As4Se8Si (space group P-4, #81)
functional: HSE06
theoretical least direct gap: 2.02 eV

Sr2Sn (space group Pnma)
functional: HSEsol
theoretical least direct gap: 0.50 eV
theoretical band gap with spin-orbit coupling: 0.47 eV
density: 4.40 g/cm³
measured: density = 4.29 g/cm³ (NiSiTi type, X-ray diffraction)

Fe4O9Ti2 (space group P1, #1)
functional: r2SCAN+U
theoretical least direct gap: 1.45 eV

Ga3O14Pb3Si2Ta (space group P321, #150)
functional: HSE06
theoretical least direct gap: 4.59 eV

cervantite (antimony(III,V) oxide)
functional: HSE06
theoretical least direct gap: 3.32 eV
measured: band gap = 3.26 eV (powder, UV-vis absorption at room temperature)

Pm2O3 (space group Ia-3)
functional: HSE06
remark: 4f levels left out
theoretical least direct gap: 5.23 eV

Br3KSr (space group R-3, #148)
functional: HSE06
theoretical least direct gap: 5.81 eV

C2F5LaN4Ra3 (space group Cm, #8)
functional: HSE06
theoretical least direct gap: 5.27 eV
density: 6.21 g/cm³
energy above competing phases: 7 meV/atom

Ba4MgN6Si2 (space group Fddd, #70)
functional: HSE06
theoretical least direct gap: 2.73 eV

AsCuSe (space group Pbcn, #60)
functional: HSE06
theoretical least direct gap: 0.63 eV

AsInSeZn (space group P-4m2, #115)
functional: r2SCAN+rVV10
theoretical least direct gap: 0.48 eV

CaAl2Ge2O8 (space group P-3)
functional: HSE06
theoretical least direct gap: 5.78 eV
theoretical band gap with spin-orbit coupling: 5.67 eV

MgGaAlS4 (space group I-4)
functional: HSE06
theoretical least direct gap: 4.26 eV

aluminum orthophosphate (space group P2_1, #4)
functional: HSE06
theoretical least direct gap: 7.44 eV

Se4TeZn5 (space group I-4, #82)
functional: HSE06
theoretical least direct gap: 2.24 eV
theoretical band gap with spin-orbit coupling: 2.05 eV
density: 5.27 g/cm³
energy above competing phases: 11 meV/atom

SrMg2Bi2 (space group P-3m1)
functional: HSE06
theoretical least direct gap: 1.07 eV
theoretical band gap with spin-orbit coupling: 0.42 eV

cubic indium sesquioxide
functional: HSE06
theoretical least direct gap: 2.60 eV
theoretical band gap with spin-orbit coupling: 2.59 eV
measured: band gap = 2.7 eV (cubic bixbyite, single crystal, photoemission), band gap = 2.6 eV (298 K, indirect)

AsCa2P3Si2 (space group Cmm2, #35)
functional: HSE06
theoretical least direct gap: 0.77 eV

Li6Si2O7 (space group P-421m)
functional: HSE06
theoretical least direct gap: 6.90 eV

orthorhombic GeS (space group Pnma)
functional: HSE06
theoretical least direct gap: 1.70 eV
measured: smallest direct gap = 1.7 eV (single crystal, 20 K, photoreflectance)

Mg3Nb6O11 (space group P-3m1, #164)
functional: HSE06
theoretical least direct gap: 1.71 eV
density: 5.72 g/cm³
energy above competing phases: -24 meV/atom

SSeZn2 (space group R3m, #160)
functional: HSE06
theoretical least direct gap: 2.62 eV
theoretical band gap with spin-orbit coupling: 2.49 eV

alpha-anhydrous zinc sulfate
functional: HSE06
theoretical least direct gap: 6.32 eV

stannite copper cadmium tin selenide (space group I-42m, #121)
functional: HSE06
theoretical least direct gap: 0.61 eV
theoretical band gap with spin-orbit coupling: 0.54 eV
measured: band gap = 0.89 eV (tetragonal), band gap = 0.96 eV